Sn2PbBaS4 (C2/m), +1.5% biaxial strain in the (010) plane
functional: DFT-PBE
theoretical VBM–CBM gap: 1.1 eV

HfSi7C8 (P3m1), on the lattice of GeSi7C8
functional: DFT (LDA)
theoretical VBM–CBM gap: 1.1 eV

TiBi2PbO6 (R3)
functional: DFT-HSE06
theoretical VBM–CBM gap: 2.9 eV

WMoTe4, sheet
functional: HSE06@PBE
theoretical VBM–CBM gap: 1.7 eV

cubic perovskite MnSrO3, at 4.5 GPa
functional: DFT (LDA)
theoretical VBM–CBM gap: 0.0 eV
lab value: MnSrO3 (4H hexagonal perovskite, P63/mmc): band gap = 2.5 eV (film, UV-Vis transmission)

Hg2Cd2S3Se (R3m)
functional: r²SCAN+rVV10
theoretical VBM–CBM gap: 0.3 eV

B2NP (Pmm2), at 0.5 GPa
functional: DFT (LDA)
theoretical VBM–CBM gap: 0.3 eV

2H-MoTe2
functional: GW (G₀W₀@LDA)
theoretical VBM–CBM gap: 1.0 eV
lab value: band gap = 0.88 eV (2H, 300 K, infrared measurement at ambient conditions)